Simulation summary

MgZr3N4 (Pm-3m) by PBEsol → average volume per atom 11.5 Å3/atom
SrP (Fm-3m, no. 225) by PET-OMAD-S (machine-learned potential) → E<sub>f</sub> -0.61 eV/atom
MgAl<sub>2</sub>O<sub>4</sub> spinel, uniaxial strain ∥ [111]: -0.75% by HSE06 → average volume per atom 9.4 Å3/atom [expt.: unstrained MgAl2O4 (Fd-3m): volume = 9.42 Å³/atom (diffraction)]
Sc<sub>3</sub>RuIr<sub>2</sub>Al<sub>3</sub> (P-62m, no. 189), uniaxial strain ∥ [0001]: -1.2% by MACE-MPA-0 (machine-learned potential) → energy relative to the unstrained structure 0.997 meV atom⁻¹, uniaxial stress σ (positive in tension) -1.650 GPa
Hf<sub>2</sub>N<sub>2</sub>Se (Immm, no. 71) by vdW-DF3-opt1 → hole effective mass (harmonic mean over directions) 0.372 m₀, ΔE (vs. P63/mmc phase) 71.08 meV atom⁻¹
Y<sub>2</sub>Ni<sub>3</sub>RhB<sub>4</sub>C<sub>2</sub> (C222, no. 21) by MACE-MPA-0 (machine-learned potential) (remark: without LO-TO splitting) → highest optical phonon frequency at Γ 1218 cm⁻¹
ScSi<sub>2</sub> (Cmcm, no. 63), [010]–[100] shear strain: +3% by LDA → N(E) within ~0.2 eV of E<sub>F</sub> 0.369 states/eV per atom, energy relative to the unstrained structure 3.987 meV atom⁻¹, τ<sub>shear</sub> 2.664 GPa
Mn<sub>2</sub>Fe<sub>5</sub>Pt (Imm2, no. 44), at the lattice parameters of Mn<sub>2</sub>Fe<sub>5</sub>Ni by PBEsol → mean nearest-neighbour distance 2.351 angstrom, ⟨d<sub>NN</sub>⟩ (Pt site, 12-fold coordination) 2.471 angstrom
RbKNaAs (P6<sub>3</sub>mc, no. 186) by PBEsol → E<sub>f</sub> -0.34 eV/atom
Hf3PtSe8 (P1) by HSE06+D3 → calculated direct gap E<sub>g</sub>,dir 1.154 eV
LiCa2AgCl6 (R3), at 0.5 GPa by r2SCAN → CBM effective mass 0.53 m₀
ReTe2Cl12 (P-1) by B1WC → maximum local spin moment 2.405 μ_B
RaCaScNbO<sub>6</sub> (F-43m, no. 216) by HSE06 → D<sub>calc</sub> 6.101 g/cc, mean nearest-neighbour distance 2.174 angstrom, lattice parameter along the a axis 8.165 angstrom, ⟨d<sub>NN</sub>⟩ (Nb site, 6-fold coordination) 1.980 angstrom
paraelectric thiourea (CH<sub>4</sub>N<sub>2</sub>S) by LDA → average volume per atom 9.3 Å3/atom [expt.: volume = 11.27 Å³/atom (diffraction)]
dolomite (CaMgC<sub>2</sub>O<sub>6</sub>) by rev-vdW-DF2 → average volume per atom 10.9 Å3/atom [expt.: volume = 10.71 Å³/atom (diffraction)]
K4WO5 (I4) by SevenNet-l3i5 (machine-learned potential) → average volume per atom 18.9 Å3/atom
ScAl<sub>3</sub>B<sub>2</sub>N<sub>6</sub> (P3m1, no. 156), external pressure of 10 GPa by SCAN → CBM effective mass 0.98 m₀
InAl<sub>7</sub>As<sub>7</sub>P (Cm, no. 8) by r2SCAN (remark: doubtful) → CBM effective mass 0.33 m₀
cubic CsCdCl<sub>3</sub> by PBEsol (remark: without LO-TO splitting) → highest optical phonon frequency at Γ 236 cm⁻¹
monoclinic AlNbO<sub>4</sub>, [100]–[010] shear strain: +3% by HSE06 (remark: doubtful) → hole effective mass (harmonic mean over directions) 2.822 m₀
Pb3HgSe4 (P4/mmm) by vdW-DF3-opt2 (remark: doubtful: it includes the strain energy of another functional's geometry) → E<sub>f</sub> -0.43 eV/atom
ZrTiPt<sub>2</sub>Si<sub>2</sub> (R3m, no. 160) by HSE06 → bulk modulus B<sub>0</sub> 178 GPa
SnZnS<sub>2</sub> (P3m1, no. 156) by rev-vdW-DF2 → E<sub>f</sub> -0.59 eV/atom
LaMn<sub>2</sub>In<sub>2</sub>B (P4/mmm, no. 123) by PBEsol → net magnetization 0.46 μ_B/atom
α-Li<sub>6</sub>UO<sub>6</sub> by PBEsol → average volume per atom 11.4 Å3/atom [expt.: Li6UO6 (R-3m): volume = 11.35 Å³/atom (diffraction)]
Au<sub>3</sub>PS<sub>4</sub> (I-42m, no. 121) by PET-OMat-S (machine-learned potential) → E<sub>f</sub> 0.04 eV/atom
SrPbF6 (R-3), on the lattice of BaPbF6 by PBEsol → CBM effective mass 0.65 m₀
HfZrB<sub>2</sub> (P4/mmm, no. 123) by vdW-DF-C09 → N(E) within ~0.2 eV of E<sub>F</sub> 0.564 states/eV per atom, mean Fermi velocity ⟨v<sub>F</sub>⟩ 6.587 10⁵ m/s
Ba2Mn3O5 (Immm) by PBEsol → average volume per atom 14.2 Å3/atom
MgCdY<sub>6</sub>In<sub>4</sub> (P4/mmm, no. 123) by PBEsol → E<sub>f</sub> -0.47 eV/atom
KRbLa<sub>2</sub>O<sub>4</sub> (P-6m2, no. 187) by PBEsol (remark: doubtful) → CBM effective mass 0.85 m₀
Cu<sub>4</sub>Sn<sub>2</sub>BiSb (F222, no. 22) by PBEsol (remark: doubtful: the cell's symmetry or starting geometry may have kept it from a lower structure) → E<sub>f</sub> 0.18 eV/atom